Task: estimate the HSE06 result for CdZn3O4 [I-42m].
Answer: cell volume per atom 12.9 Å³ per atom

Q: What does r2SCAN+rVV10 give for a Sc2InS(10-10) slab [P63/mmc]?
A: The specific surface energy is 1.08 J m-2.

Task: estimate the r²SCAN result for Fe11Si5 [I4/mmm].
Answer: B0 240 GPa

Q: What does r2SCAN+U+rVV10 give for spinel manganese chromite?
A: The B0 is 192 GPa.
Experimentally, MnCr2O4 (Fd-3m) has a bulk modulus of 212 GPa (powder, 300 K, synchrotron XRD in helium-loaded diamond-anvil cell).

Task: estimate the r²SCAN result for CuGe53 [F-43m].
Answer: B0 70 GPa

Q: What does r²SCAN give for spinel AlV2O4 [Fd-3m]?
A: The maximum local magnetic moment is 1.77 μ_B, the μ_0M_s is 0.00 T, the absolute value of the spin polarization at EF is 0.00 % and the E(lowest non-FM order) − E(FM) is -219 meV per magnetic atom.

Q: What does DD-r2SCANH with spin-orbit coupling give for Ba2GaHP4O14 [P-1]?
A: The computed band gap Eg is 9.60 eV.

Q: What does HSE06 give for InV3O9 [C2/c]?
A: The computed minimum direct band gap is 4.36 eV, the ρ is 3.09 g/cm³ and the decomposition energy ΔEd (compound minus competing phases) is -29 meV atom⁻¹.